Computed values

- rhombohedral AgBC$_4$PN$_3$ (R3m), -1.2% uniaxial deformation along [11$\bar{2}$0]: DFT-HSE06 unit-cell edge length c 10.88 Å, density ρ 1.911 g/cc, mean nearest-neighbour (NN) spacing 1.380 Å, shortest N–neighbor distance in the first coordination shell 1.151 Å, largest N–ligand distance in the first coordination shell 1.151 Å, mean lateral strain ε$_{lat}$ 0.484 %
- CrFe3 (P63/mmc): DFT-r2SCAN (remark: doubtful: it relaxed to a cell whose proportions differ from the given one's by over 8%) mean density of states in a window of roughly ±0.2 eV centred on E$_F$ 0.878 states/eV per atom, DOS spin polarization near E$_F$ -78.42 %, highest spin magnetic moment among all atomic sites 3.326 μB
- rhombohedral LaTlSe$_2$ (R$\bar{3}$m): optB88-vdW volume 33 Å^3/atom
- orthorhombic PtCu$_3$ (Pmm2): DFT-HSE06 mean density of states in a window of roughly ±0.2 eV centred on E$_F$ 0.222 states/eV per atom, avg. Fermi velocity v$_F$ 10.14 10⁵ m/s
- rhombohedral InGa$_2$BP$_4$ (R3m): PET-OMat-S (machine-learned potential) volume 20 Å^3/atom
- monoclinic Nb$_2$WMo$_6$ (C2/m): SevenNet-l3i5 (machine-learned potential) volume 16 Å^3/atom
- RaAs2O6 (P-31m): DFT-HSE06 cell parameter a 4.904 Å, unit-cell edge length c 6.029 Å, density ρ 6.239 g/cc, mean nearest-neighbour (NN) spacing 1.939 Å, shortest Ra–neighbor distance in the first coordination shell 2.747 Å, largest Ra–ligand distance in the first coordination shell 2.747 Å
- monoclinic SnGe$_2$Br$_6$ (C2/m): rSCAN (remark: doubtful: it includes the strain energy of another functional's geometry) ΔE$_f$ -0.8 eV atom⁻¹
- GaB2NSb2 (P3m1): HISS bulk elastic modulus 121 GPa
- rhombohedral Ge$_3$Bi$_2$Te$_6$ (R3m), 0.5 GPa: rev-vdW-DF2 volume 30 Å^3/atom; vs observed: Ge3Bi2Te6 (R3m) at ambient pressure: volume = 28.37 Å³/atom (diffraction)
- Ge2S3H2 (R-3), at 6 GPa: HSE06+D3 (V − V$_0$)/V$_0$ -23.54 %
- trigonal SrScIr$_2$Ga$_2$ (P$\bar{3}$m1): optB88-vdW volume 21 Å^3/atom